First-principles data

GaAl3N4 (P3m1), -1.2% uniaxial strain along [0001] by DFT-PBEsol → energy relative to the unstrained cell 1.602 meV/atom, uniaxial stress, positive in tension -3.860 GPa
ZnAl2SnP4 (I-42m), constrained to the ZnAl2SnAs4 lattice by DFT (r2SCAN) → lowest optical phonon at the zone centre (negative if imaginary) 101.3 cm⁻¹
HgIn4Sb4S (R3m), [1-100] axis strained by +2%, remaining dimensions unchanged by DFT (LDA) → computed band gap 0.00 eV
AgHg2GaTe4 (I-42m), +1.2% biaxial strain in the (001) plane by DFT-PBEsol (remark: without LO-TO splitting) → highest zone-center phonon frequency 191 cm⁻¹
AlAs (P42/mnm) by SCAN+rVV10 → volume 23.8 Å³ per atom [expt.: AlAs (F-43m): volume 22.67 Å³/atom (diffraction)]
Au2In3Sb (P-4m2) by DFT-PBEsol → formation energy -0.18 eV per atom
WO3 (Pbcm) by HSE12 → computed band gap 3.11 eV [expt.: WO3 (P21/c): band gap 2.6 eV (n-type)]
Ni5AuPd2 (Cmmm) by PBEsol+DMFT → largest lasting moment of a d shell in the paramagnet 0.613 μB, largest instantaneous moment of a d shell 1.044 μB, mass enhancement of the quasiparticles 3.271
V2MoTe6 (C2/m) by vdW-DF-C09 → formation energy -0.28 eV per atom
EuMn2Sb2 (P-3m1) by DFT (r2SCAN) (remark: not the ground state; doubtful) → formation energy -0.61 eV per atom
Mn2FeCoHfZrSi4 (P2) by WC (remark: doubtful: it includes the strain energy of another functional's geometry) → formation energy -0.65 eV per atom
KTlSn2Br6 (R3) by hybrid DFT (HSE06) → computed band gap 3.06 eV
SrCu2SiS4 (I-42m) by DFT (LDA) → computed smallest direct gap 1.399 eV [expt.: SrCu2SiS4 (P31): smallest direct gap 3.4 eV (powder, diffuse reflectance)]
MnPd2Sn (Fm-3m) by DFT (r2SCAN) → volume 16.3 Å³ per atom [expt.: volume 16.25 Å³/atom (diffraction)]
BaCoSiO6 (P312) by hybrid DFT (HSE06) (remark: not the ground state) → mean electron effective mass 1.50 electron masses
Cs2TaNbO6 (R3m) by DFT-PBEsol (remark: doubtful: the cell is unstable against strain in DFT) → elastic constant C11 172.7 GPa, elastic constant C12 55.09 GPa, elastic constant C13 17.76 GPa, elastic constant C33 184.3 GPa, elastic constant C44 8.29 GPa
W4Ni3 (P6/mmm) by vdW-DF3-opt1 → density of states within about 0.2 eV of the Fermi level 1.138 states/eV per atom
Ga2SeTe2 (Cm) by r2SCAN+D4 → computed band gap 1.51 eV [expt.: Ga2SeTe2 (defect zincblende with ordered vacancy planes, F-43m): band gap 1.22 eV (optical transmission and reflectance)]
Ni3AgN (Pm-3m) by r2SCAN+rVV10 → net magnetic moment 0.24 μB per atom
Zr4FeCo (I422) by DFT (r2SCAN) → volume 18.5 Å³ per atom
Ca2Au2PSb (P3m1) by hybrid DFT (HSE06) → elastic constant C33 68.53 GPa, elastic constant C44 24.27 GPa, Poisson's ratio (Hill average) 0.281, longitudinal speed of sound in a polycrystal 3.695 km/s, transverse speed of sound in a polycrystal 2.039 km/s, elastic Debye temperature 236.6 K
Heusler TaRu2Al (Fm-3m) by MACE-MPA-0 (machine-learned potential) (remark: without LO-TO splitting) → highest zone-center phonon frequency 313 cm⁻¹
LaH2Br (R-3m), at 6 GPa by PET-MAD-S 1.6+D3(BJ) (machine-learned potential) → lowest optical phonon at the zone centre (negative if imaginary) 54.17 cm⁻¹
RaPbWO6 (P312) by DFT (r2SCAN) (remark: without LO-TO splitting) → highest zone-center phonon frequency 764 cm⁻¹
MgGa3 (Pm-3m) by PET-OMAD-S (machine-learned potential) → bulk modulus 54 GPa
Nb4S5Se3 (Cm), on the lattice of Mo4S5Se3 by r2SCAN+D3(BJ) → density of states within about 0.4 eV of the Fermi level 0.669 states/eV per atom
ScInAl2N4 (P2/m) by SCAN0 → computed band gap 4.10 eV
Ca2AuAs (Fm-3m) by hybrid DFT (HSE06) → computed smallest direct gap 0.331 eV
Cu2AgZn (Pm) by hybrid DFT (HSE06) → computed band gap 0.00 eV
Fr4Au4Se3S (Imm2), at a pressure of 1.5 GPa by DFT-PBEsol → computed band gap 1.46 eV
K2NaBi (F-43m) by WC → formation energy -0.39 eV per atom
In3Sn (I4/mmm) by DFT (LDA) → formation energy 0.00 eV per atom